We ran r2SCAN+SOC on Zr2Ti2Ru3N7 in R3m, no. 160 (-1.5% (0001) biaxial strain) and found that its average DOS within approximately ±0.4 eV of the Fermi level is 0.337 states/eV per atom. We ran PBEsol on ordered Ta0.5Nb0.5B2 in Immm, no. 71 and found that its average DOS within approximately ±0.4 eV of the Fermi level is 0.310 states/eV per atom and its ΔE vs. P6/mmm order is -1.063 meV atom⁻¹. When Mo2CoNiSi2 in F-43m, no. 216 is calculated with optPBE-vdW, the average DOS within approximately ±0.4 eV of the Fermi level is 1.204 states/eV per atom. We ran r²SCAN on Ru2Ni in Pnma, no. 62 (constrained to the Co2Ni lattice) and found that its average DOS within approximately ±0.4 eV of the Fermi level is 0.897 states/eV per atom. We ran PBEsol on CrPSiO in Pmc21, no. 26 (↑↑↓↓ spin order) and found that its average DOS within approximately ±0.4 eV of the Fermi level is 0.375 states/eV per atom and its largest local spin magnetic moment μ_spin is 3.456 Bohr magnetons. We ran r²SCAN on BaMg6Ag2Au2 in Amm2, no. 38 and found that its average DOS within approximately ±0.4 eV of the Fermi level is 0.486 states/eV per atom. We ran LDA on Ba2CoB2O6 in R-3m (+3.6% biaxial strain in the (0001) plane) (remark: doubtful: the average over energy may be far from the value at the Fermi level itself, and can even change the other way) and found that its average DOS within approximately ±0.4 eV of the Fermi level is 0.346 states/eV per atom. In the lab, Fe2AlB2 (Cmmm) shows an ordered moment of 1.22 μB (for Fe, 5 K, SQUID saturation magnetization per Fe atom). We ran PBEsol on Fe2AlB2 MAB phase (parallel spins) and found that its average DOS within approximately ±0.4 eV of the Fermi level is 0.493 states/eV per atom, its spin polarisation of the electronic states near the Fermi level is -6.97 % and its largest local spin magnetic moment μ_spin is 1.206 Bohr magnetons. When RuRh2In3 in I4/mmm, no. 139 (+2.25% (001) biaxial strain) is calculated with WC, the average DOS within approximately ±0.4 eV of the Fermi level is 0.389 states/eV per atom. We ran PBEsol on SnCd5Se3TeS2 in Cm, no. 8 (+3% shear, axes [010] and [100]) and found that its average DOS within approximately ±0.4 eV of the Fermi level is 0.109 states/eV per atom, its E_strain is 2.271 meV atom⁻¹ and its τ_shear is 1.073 GPa. When SnHg5Se5Te in P2/m, no. 10 (at p = 3 GPa) is calculated with HSE06, the average DOS within approximately ±0.4 eV of the Fermi level is 0.188 states/eV per atom. We ran rev-vdW-DF2 on PtSSe in P3m1 (at 1.5 GPa) and found that its average DOS within approximately ±0.4 eV of the Fermi level is 0.266 states/eV per atom.